{"compound": "KMnSe2", "space_group": "R-3m, rhombohedral", "method": "DFT (r2SCAN)", "density ρ [g/cc]": 4.29, "cohesive energy [eV/atom]": 3.31, "DOS at the Fermi level [per eV per atom]": 0.262}
{"compound": "Ti3NbN4(10-10) slab", "space_group": "P63/mmc, hexagonal", "method": "DFT (r2SCAN)", "E_vac − EF [eV]": 3.2}
{"compound": "ordered OsTe0.75Se0.5S0.75", "space_group": "R3, rhombohedral", "method": "r²SCAN+rVV10", "B0 [GPa]": 170}
{"compound": "Ge2N3H", "space_group": "P63/m, hexagonal", "method": "DFT (r2SCAN)", "net magnetic moment μ [μ_B/atom]": 0.0}
{"compound": "ordered LaZr0.5Ti0.5O2N", "space_group": "Pc, monoclinic", "method": "Meep, on r²SCAN with the gap of HSE06", "metalens zone efficiency at 532 nm [%]": 67}
{"compound": "HfGeBr6", "space_group": "R3", "system": "(11-26) surface", "method": "DFT (r2SCAN)", "specific surface energy [J/m²]": 0.1}
{"compound": "Lu3BiMo2O12", "space_group": "P21/c, monoclinic", "method": "r²SCAN+U", "net magnetic moment μ [μ_B/atom]": 0.0}
{"compound": "Ni2FeO4", "space_group": "Fd-3m, cubic", "method": "DFT (r2SCAN)", "maximum local magnetic moment [μB]": 3.55, "volume magnetization μ0M [T]": 0.34, "abs(P(EF)) [%]": 100}
{"compound": "Be4Te3S", "space_group": "I-42m", "method": "r²SCAN+rVV10", "density ρ [g/cc]": 4.65, "decomposition energy (negative if stable) [meV per atom]": 51, "cohesive energy [eV/atom]": 3.87}
{"compound": "GaN", "space_group": "P3m1, trigonal", "measured": "GaN (P63mc): formation enthalpy = -100 kJ/mol, or -0.54 eV/atom", "method": "hybrid DFT (HSE06)", "enthalpy of formation [eV/atom]": -0.2}
{"compound": "HgWS2", "space_group": "P-6m2, hexagonal", "method": "r²SCAN+rVV10", "B0 [GPa]": 52}
{"compound": "Ti3SiC3", "space_group": "P63/mmc, hexagonal", "method": "DFT (r2SCAN)", "net magnetic moment μ [μ_B/atom]": 0.0}
{"compound": "ordered NaBa0.75Sr0.25TiTaO6", "space_group": "R3m, rhombohedral", "method": "at 0 K, r²SCAN+rVV10", "maximum clamped Pockels coefficient r^S [pm/V]": 100.22, "maximum clamped electro-optic figure of merit n³r [pm/V]": 1171.4, "largest clamped electro-optic figure of merit n³r/ε with ε along the field [pm/V]": 7.04}
{"compound": "ZnCoRhO4", "space_group": "Imma, orthorhombic", "method": "DFT (r2SCAN)", "r2SCAN-calculated ε_inf": 7.17}
{"compound": "BeGeN2", "space_group": "P-4m2, tetragonal", "system": "temperature: 300", "method": "DFT (r2SCAN)", "lattice thermal conductivity κL in the c direction at room temperature from the phonon BTE with the r2SCAN functional [W/mK]": 67.34}
{"compound": "Sn3SbAs2(12-32) slab", "space_group": "P-3m1, trigonal", "method": "r²SCAN+rVV10", "specific surface energy [J/m²]": 0.7}
{"compound": "(SF3)(BF4)", "space_group": "R3m", "method": "the Bethe-Salpeter equation for an X-ray absorption spectrum (on r²SCAN's bands)", "X-ray absorption cross section at the first maximum of the sulfur K edge from the Bethe–Salpeter equation [Mb]": 1.49}
{"compound": "FeTe", "space_group": "Cmme, orthorhombic", "measured": "FeTe (P4/nmm): cohesive energy = 3.37 eV per atom (heats of formation); FeTe (tetragonal, P4/nmm): density = 6.8 g/cm³ (298 K)", "method": "DFT (r2SCAN)", "density ρ [g/cc]": 5.70, "decomposition energy (negative if stable) [meV per atom]": -86, "cohesive energy [eV/atom]": 3.60}
{"compound": "Cu2Ta4O11", "space_group": "C2/c, monoclinic", "system": "temperature: 300", "method": "r²SCAN+U", "c-axis lattice thermal conductivity at room temperature from the Boltzmann transport equation with r2SCAN+U [W/mK]": 2.64}
{"compound": "Sc2N", "space_group": "R-3m, rhombohedral", "method": "isotropic Eliashberg theory in r²SCAN", "isotropic Migdal–Eliashberg critical temperature [K]": 0.4}
{"compound": "Rb3As9P2", "space_group": "Pbcn", "method": "r²SCAN+rVV10", "shear modulus μ [GPa]": 3, "E-modulus [GPa]": 9}
{"compound": "SiO2", "space_group": "Immm, orthorhombic", "measured": "SiO2 (P3221): volume = 12.55 Å³/atom (diffraction)", "method": "DFT (r2SCAN)", "V/N [Å³ per atom]": 22}
{"compound": "Mn5Sc2S8", "space_group": "I4/mmm, tetragonal", "method": "DFT (r2SCAN)", "enthalpy of formation [eV/atom]": -1.4}
{"compound": "MoRh", "space_group": "P-6m2", "method": "a learned potential, on a structure that the potential relaxed and DFT didn't", "volume after relaxation with a machine-learning interatomic potential instead of DFT [Å³ per atom]": 14.40, "energy of formation ΔEf from a machine-learned interatomic potential at the geometry optimized with that potential rather than DFT [eV/atom]": -0.086, "machine-learned force field energy above the hull of competing phases (MLFF-optimised geometry, not optimised by DFT) [meV per atom]": 109}